[PBE+D4] BiSbSe3, nanosheet: theoretical bandgap energy = 0.71 eV
[PBE+D3(BJ)] ScSbSeTe2, nanosheet, bilayer, parallel stacking, Te over Te: theoretical bandgap energy = 0.00 eV
[PBEsol] monoclinic TaSb2 (C2/m, #12): theoretical bandgap energy = 0.00 eV; vs experimental value: band gap 0 eV (a metal, no gap)
[PBE] orthorhombic CoRhNi2Cu2 (Pmm2, #25), (1+1) SL: theoretical bandgap energy = 0.00 eV